First-principles data

* MgCdSe2 [P3m1], (11-20) face, 4.3 Å film: HSE06@PBE theoretical Eg 3.4 eV
* Ba2ZrNbO6 [P4/mmm], point defect N_O (next to 2 Nb), 1 in 24: GGA-PBE near-Fermi-level density of states (DOS, window half-width ≈ 0.4 eV) 0.180 states/eV per atom
* InGaAl2O6 [R3], Zn substituting for Ga, 1 in 4: GGA-PBEsol a 5.028 Å, cell length c 13.34 Å, ⟨d⟩ from the doped site to its 6 NNs 2.086 Å, per-atom volume change ΔV/V0 0.268 %
* ScCd3 [P63/mmc]: GGA-PBE a 6.397 Å, cell length c 4.903 Å; vs expt.: a = 6.33, c = 4.853 Å (diffraction)
* InGa5N6 [P31m]: GFN1-xTB (tight binding) volume per atom 14 Å^3/atom
* tin monosulfide (SnS) [Pnma], (010) face, 6.0 Å film: GGA-PBEsol electron affinity 4.3 eV; vs expt.: SnS (Pnma): electron affinity 3.65 eV (single crystal, 300 K, XPS and IPES)
* niobium phosphide (NbP) [I4_1md], (110) face, 5.9 Å film: PET-OMat-S (machine-learned potential) surface formation energy 2.1 J m-2
* Co2Ni2Cu, (001)-cut slab, about 12 Å thick (on the ordered crystal's own axes), with Ir for the outermost Co: GGA-PBE net magnetization 0.5 μB/atom
* Sr2HfSnO6 [I4/m], neutral Sr vacancy, 30-atom cell: GGA-PBEsol mean outward displacement of first-shell atoms from the defect site 0.138 Å, maximum atomic displacement in the host lattice 0.279 Å
* TaNbN2 [P-6m2], neutral Nb vacancy, 36-atom cell, from the pure elements: MACE-MPA-0 (machine-learned potential) defect formation energy 2.2 eV
* Sn3SSe5 [P31m], neutral H interstitial, 27-atom cell, from the pure elements: r2SCAN+D3(BJ) defect formation energy 0.6 eV
* TiCrSe2 [P-3m1], (10-10) face, 9.5 Å film: GGA-PBE average nearest-neighbor distance ⟨dNN⟩ 2.549 Å, height difference between the highest and lowest nuclei in the film 8.450 Å, separation of the closest pair of atoms 2.442 Å